We ran PBE on tetragonal strontium titanium trioxide and found that its cell volume per atom is 12.2 Å3/atom. In the lab, SrTiO3 (I4/mcm) shows a volume of 11.84 Å³/atom (diffraction).